- ZrCoNiSi2 in I-4m2, (100) surface, 7.4 Å film: LDA mean density of states in a window of roughly ±0.2 eV centred on EF 0.837 states/eV per atom, largest local magnetic moment (spin contribution) 0.000 Bohr magnetons
- In₃AlGaP₅ in Cm, monoclinic: revPBE average electron effective mass 0.09 mₑ
- Pb₂OFCl(110) slab in Cmme, orthorhombic, 10.6 Å thick: PBEsol theoretical Eg 2.64 eV
- CuSnO₂ in P4mm, tetragonal, 2D sheet, 3-layer: RPBE+D3 workfunction 4.98 eV
- ordered Ta₀.₂₅Nb₀.₇₅N in Imm2, orthorhombic, neutral vacant niobium site (Va_Nb) (site 2 of 2), 32-atom supercell, referenced to the pure elements: r²SCAN energy of formation 2.19 eV
- SnSi₃C₂Ge₂ in P3m1, trigonal: PBEsol mean density of states in a window of roughly ±0.4 eV centred on EF 0.138 states/eV per atom
- ordered WS₁.₅Se₀.₅ in Pmn2₁, orthorhombic, 2D sheet, 3-layer: PBE+rVV10L (remark: doubtful) E_vac − E_CBM 4.71 eV
- B2 ScRu in Pm-3m, cubic: PBE atomic volume 16.5 Å^3/atom; vs experimental value: volume 16.43 Å³/atom (diffraction)
- CoCu₂ in Fm-3m, cubic: PBEsol mean density of states in a window of roughly ±0.2 eV centred on EF 1.780 states/eV per atom, mean carrier speed at the Fermi energy 1.564 10⁵ m/s, spin polarization near the Fermi level -79.92 %, largest local magnetic moment (spin contribution) 1.512 Bohr magnetons, C11 138.3 GPa, C12 138.7 GPa
- Ni₂GaBi(100) slab in Pmn2₁, orthorhombic, 8.1 Å thick: LDA theoretical Eg 0.00 eV
- ReAg₂Cl₆ in R-3, rhombohedral: LDA magnetization M 0.00 μ_B/atom
- B1 ScN: PBE atomic volume 11.4 Å^3/atom; vs experimental value: volume 11.39 Å³/atom (diffraction)